Benchmark for KTbMo2O8 (Pbcn)

Volume: calculated: DFT (r2SCAN) 15.55 Å³/atom | experiment: 15.33 Å³/atom (100 K, diffraction)